Computed values

| crystal | symmetry | system | theory | calculated band gap [eV] | observed |
|---|---|---|---|---|---|
| NiMo0.875W0.125O4 | P2/c | chemically disordered alloy | hybrid DFT (HSE06) | 3.32 | - |
| Heusler Co2MnGe | - | - | DFT (r2SCAN) | 0.00 | band gap = 0 eV (L21 Heusler, metallic, no gap) |